Calculated properties

With GGA-PBEsol, we obtain for PtSbSe (space group P3m1) an average DOS within approximately ±0.2 eV of the Fermi level of 0.454 states/eV per atom, a mean Fermi velocity ⟨vF⟩ of 7.100 10⁵ m/s, a modulus of rigidity (Hill average) of 16.48 GPa, a Young's modulus (Voigt–Reuss–Hill average) of 45.87 GPa, a total-energy difference E − E_P213 of 76.60 meV atom⁻¹ and an isotropic Poisson ratio (VRH) of 0.392.
With HSE, we obtain for AlVTa2O8 (space group I-4) a max. atomic spin moment ms of 1.833 μ_B.
With AM05, we obtain for Pt2CuAl (space group P2/m) (uniaxially strained by -2% along [001]) a computed band-gap energy of 0.0 eV.
With PET-OMat-S (machine-learned potential), we obtain for Ga5InN6 (space group Pmm2) a modulus of rigidity (Hill average) of 95.10 GPa, a Young's modulus (Voigt–Reuss–Hill average) of 236.8 GPa, an isotropic Poisson ratio (VRH) of 0.245, an empirical-model Hv of 14.36 GPa, a vL (polycrystal) of 6.794 km s⁻¹ and a shear sound speed (polycrystalline) of 3.947 km s⁻¹.
Calculations on Fe2Co (space group P-3m1) (+2.4% biaxial strain in the (0001) plane, other dimensions held) with WC yield a magnetic moment of 2.3 μB/atom.
Calculations on niobium arsenide (space group Cmcm) with r2SCAN+SOC yield a formation energy per atom of -0.7 eV per atom.
With MN15-L, we obtain for Li2BaCrO4 (space group I-42m) (spins up-up-down-down) a max. atomic spin moment ms of 2.134 μ_B.
With r²SCAN, we obtain for TiMo7 (space group Cmmm) (-3% biaxial strain in the (100) plane) a longest center-to-vertex distance in the Mo coordination polyhedron of 2.714 Å and a strain along the (100) plane normal of 2.367 %.
With vdW-DF-cx, we obtain for Ba2HfOS3 (space group Immm) (under biaxial strain of -0.5% in the (001) plane) a cell volume per atom of 24 A^3/atom.
With GGA-PBEsol, we obtain for HfZrMn3Ge4 (space group Fmm2) a formation energy per atom of -0.5 eV per atom.
With r2SCAN+D3(BJ), we obtain for Ga4Al4Te3SeS4 (space group P3m1) (-3% uniaxial strain along [11-20]) a computed band-gap energy of 0.9 eV.
Calculations on TaSn2Pt2S10 (space group C2/m) (fixed TaSn2Pt2Se10 cell) with r2SCAN+D3(BJ) yield an average DOS within approximately ±0.4 eV of the Fermi level of 0.261 states/eV per atom.
In experiments on Ag2O3 (Fdd2), the volume is 12.36 Å³/atom (diffraction). With GGA-PBEsol, we obtain for silver(III) oxide (space group Fdd2) a cell volume per atom of 12 A^3/atom.
With GGA-PBEsol, we obtain for SrLaGa8 (space group C2/m) (under biaxial strain of +1.5% in the (001) plane) a cell volume per atom of 21 A^3/atom.
With GGA-PBEsol, we obtain for Co2Ag3Al2 (space group C2/m) a cell volume per atom of 14 A^3/atom.
Calculations on PtNiSi2 (space group Pm) (+0.8% biaxial strain in the (001) plane) with r²SCAN yield a computed band-gap energy of 0.0 eV.
Calculations on RuCuPtAl (space group F-43m) with WC (remark: doubtful) yield an average DOS within approximately ±0.2 eV of the Fermi level of 1.328 states/eV per atom and a max. atomic spin moment ms of 0.000 μ_B.
Calculations on Pb7Se3Te4 (space group R-3m) (uniaxially strained by +1.6% along [0001]) with HSE yield a computed smallest direct gap of 1.043 eV.
Calculations on SnHg4SeTe4 (space group I4/mmm) with PET-MAD-S 1.6 (machine-learned potential) yield an elastic stiffness coefficient c44 of 16.73 GPa, an isotropic Poisson ratio (VRH) of 0.328, a vL (polycrystal) of 2.850 km s⁻¹, a shear sound speed (polycrystalline) of 1.443 km s⁻¹ and a θD^el of 158.0 K.
With GGA-PBEsol, we obtain for Ir2Pt3 (space group R-3m) a formation energy per atom of 0.0 eV per atom.
As measured, AgCNS (C2/c) has a band gap of 3.4 eV (powder, nanostructure, diffuse reflectance). With GGA-PBEsol, we obtain for orthorhombic AgCNS (space group Pnnm) (+2% uniaxial strain along [001], other dimensions held) a computed band-gap energy of 2.2 eV.
Calculations on beta-krypton difluoride (pressure: 3 GPa) with r2SCAN+D3(BJ) yield an average electron effective mass of 0.87 mₑ.
With r²SCAN, we obtain for LiNbO3-type magnesium titanate (space group R3c) (uniaxially strained by +1.5% along [1-100]) (remark: doubtful) an average electron effective mass of 1.92 mₑ.
Calculations on GeSn8C (space group Cm) with GGA-PBEsol yield a cell volume per atom of 29 A^3/atom.